compound; space group; system; experiment; method; remark; result
Ba3Ca2Ge3(011) surface; Cmcm; -; -; DFT-r2SCAN; -; E_surf 0.54 J/m2
Rb2TiSi3O9(10-10) surface; P63/m; slab: large; -; the study of adsorption in HSE06+D4 (starting from r2SCAN's structures); -; "adsorption energy of oxygen from HSE06 with the D4 dispersion correction 3.78 eV; E_ads of H2O (HSE06+D4) -0.76 eV; oxygen adsorption energy minus H2O adsorption energy from HSE06 with the D4 dispersion correction 4.54 eV"
NiCuH(001) surface; P4/mmm; -; -; the study of adsorption in HSE06 (starting from r2SCAN's structures); -; ΔE_H* (HSE06) -0.35 eV
BeAl2O4; Imma; -; BeAl2O4 (chrysoberyl, Pnma): density = 3.71 g/cm³; DFT-r2SCAN; -; "ρ_calc 3.69 g/cc; E_compound − E_competing phases 69 meV/atom; cohesive energy per atom 6.36 eV/atom"
NiCuSb2(02-21) surface; P-3m1; non-spin-polarized; -; DFT-r2SCAN; -; E_surf 0.75 J/m2
RbAgTe(100) surface; P-1; -; -; r2SCAN+rVV10; -; E_surf 0.30 J/m2
Zr2Sn; P63/mmc; -; -; DFT-r2SCAN; -; volume 22.1 Å³ per atom
Hf3N4; C2/m; -; Hf3N4 (I-43d): volume = 10.75 Å³/atom (diffraction); DFT-r2SCAN; -; volume 13.1 Å³ per atom
Mg4Mo3O12; Pnma; -; -; r2SCAN+U; -; calculated smallest valence-to-conduction band separation at the same k-point 1.34 eV
LiSnP(10-13) surface; P63mc; -; -; r2SCAN+rVV10; may be polar; E_surf 0.66 J/m2
Bi2In4S9; P21/m; -; -; r2SCAN+rVV10; -; "ρ_calc 5.50 g/cc; E_compound − E_competing phases 4 meV/atom; cohesive energy per atom 3.56 eV/atom"
Si33C31; P3m1; -; -; DFT-r2SCAN; -; total magnetic moment per atom 0.00 μB/atom
CdGe2O5; C2/c; -; -; DFT-r2SCAN; -; calculated smallest valence-to-conduction band separation at the same k-point 2.49 eV
CdIn4As4Se; R3m; -; -; G0W0 with spin-orbit coupling; -; calculated bandgap energy 0.24 eV
ScMg2; P-3m1; -; -; DFT-r2SCAN; the magnetic order is undecided; total magnetic moment per atom 0.18 μB/atom
Mn2Cr5SbO12; P-3m1; -; -; DFT-r2SCAN; -; enthalpy of formation -2.20 eV/atom